1. ordered Sn₀.₅Si₀.₂₅Ge₀.₂₅O₂ (Pmmm): r2SCAN mean atomic volume 10 Å³/atom
2. D022 Ni₃Ta (I4/mmm): PBEsol lattice parameter a 3.589 angstrom, c lattice constant 7.395 angstrom, mass per unit volume 12.45 g/cm^3, mean nearest-neighbour distance 2.538 angstrom; vs expt.: a = 3.627, c = 7.455 Å (diffraction)
3. 33R-SiC (R3m), -3% uniaxial strain along [11-20]: PBEsol electron effective mass 0.47 m_e; vs expt.: unstrained SiC (phase not stated): electron mass 0.6 m_e (mean value)
4. ordered In₀.₅Ga₀.₅P₀.₅As₀.₅ (R3m): PET-OMat-S (machine-learned potential) compression modulus 58 GPa
5. ReSnS₄ (P2/m): PBE (remark: doubtful: it includes the strain energy of another functional's geometry) ΔEf -0.2 eV/atom
6. Ti2CuAl (Pmmm): PW91 calculated Eg 0.0 eV
7. SnPbTe₂ (P4/mmm), [001] axis strained uniaxially by +2.4%: PET-OMat-S (machine-learned potential) elastic strain energy 5.355 meV atom⁻¹, uniaxial stress (+ tensile, − compressive) 1.969 GPa
8. wurtzite CdTe (P6₃mc), under biaxial strain of -2% in the (0001) plane: PBE (remark: doubtful) orientationally averaged electronic relative permittivity εr,∞ 8.997, mean long-wavelength refractive index 2.999; vs expt.: CdTe (F-43m): electronic permittivity 7.3 (single crystal, 293 K, polished on cloth, infrared reflectivity); unstrained CdTe (F-43m): refractive index 2.67 (below the gap)
9. GaBP₂ (P3m1): LDA (remark: doubtful: the gap is so narrow that the bands may be inverted) electron effective mass 0.32 m_e
10. AlCu₂Ni (F-43m), pressure: 1.5 GPa: PET-MAD-S 1.6 (machine-learned potential) mean atomic volume 12 Å³/atom
11. PtPN₃ (Amm2): PBEsol mass per unit volume 5.822 g/cm^3, mean nearest-neighbour distance 1.710 angstrom, lattice parameter a 2.835 angstrom, lattice constant b 5.243 angstrom, average of the 5 shortest interatomic distances from the Pt site 2.125 angstrom
12. Pb5SSe4 (Immm), +1.2% uniaxial strain along [001]: mBJ electron effective mass 0.19 m_e
13. TaLuO₄ (P2₁/c): PBEsol (remark: doubtful) orientationally averaged effective hole mass (harmonic average) 2.518 m_e
14. Co₄ScSi (P-6m2), under biaxial strain of +2.4% in the (0001) plane: PET-OMat-S (machine-learned potential) elastic strain energy 10.10 meV atom⁻¹, mean biaxial stress (tension positive) 5.047 GPa
15. gamma-Ni₃Mo: r2SCAN electronic DOS in a window of about ±0.2 eV centered on the Fermi energy 0.730 states/eV per atom
16. ordered MoSe₁.₅Te₀.₅ (P3m1), ordered, space group P3m1, 6% unlike pairs: PBE+D3(BJ) mean atomic volume 21 Å³/atom
17. NiRbCl₃ (P6₃/mmc), under biaxial strain of -1.5% in the (0001) plane: PBE (remark: doubtful) electron effective mass 3.27 m_e
18. ordered W₀.₃₇₅Mo₀.₆₂₅N (P-3m1), pressure: 12 GPa: r2SCAN calculated Eg 0.0 eV
19. In₂CuGeO₆ (P-6m2): LDA mass per unit volume 6.739 g/cm^3, mean nearest-neighbour distance 1.932 angstrom, lattice parameter a 3.397 angstrom, c lattice constant 11.39 angstrom, average of the 5 shortest interatomic distances from the Cu site 1.948 angstrom
20. BiTe₃ (R3m): PBE+D4 calculated Eg 0.0 eV
21. ordered W₀.₅Mo₀.₅S₁.₅Se₀.₅ (P3m1), [0001] axis strained uniaxially by -3%: PBE calculated lowest direct band-gap energy E_dir 1.103 eV
22. ordered Mg₁.₅Zn₀.₅SnO₄ (R-3m): MACE-MPA-0 (machine-learned potential) compression modulus 150 GPa
23. V₂BiTaLi₄O₁₂ (R3): r2SCANh calculated lowest direct band-gap energy E_dir 2.688 eV
24. CoFeLa₂O₆ (C2/c): PBEsol magnetic moment per atom 0.4 μB per atom
25. Ni₅Hf₉Ge₈ (Immm): PBE magnetic moment per atom 0.0 μB per atom
26. hexagonal FeSe (P63/mmc), -1.5% biaxial strain in the (0001) plane: revTPSS magnetic moment per atom 1.2 μB per atom
27. GaLi₃K₂O₄ (P2₁/c), under biaxial strain of +0.8% in the (001) plane: PBE mean atomic volume 13 Å³/atom
28. ZrFe6Si6 (P6/mmm): r2SCAN (remark: not the ground state) magnetic moment per atom 1.0 μB per atom
29. Zn₂SrP₂ (P-3m1), shear strain of +4.5% between the [11-20] and [0001] directions: r2SCAN (remark: without LO-TO splitting) top zone-centre optical mode 302 cm^-1; vs expt.: Zn2SrP2 (P-3m1): highest zone-centre phonon 313 cm⁻¹ (film, Raman)
30. gamma-GaSe, under biaxial strain of +2.4% in the (0001) plane: r2SCAN+D3(BJ) (remark: without LO-TO splitting) top zone-centre optical mode 303 cm^-1; vs expt.: unstrained GaSe (γ, R3m): highest zone-centre phonon 307.4 cm⁻¹ (single crystal, 298 K, A1 mode, Raman scattering)
31. Cr₂CsO₆ (Fd-3m): LDA magnetic moment per atom 0.1 μB per atom
32. AlB2N3 (Fmm2): rev-vdW-DF2 (remark: doubtful) orientationally averaged effective hole mass (harmonic average) 1.003 m_e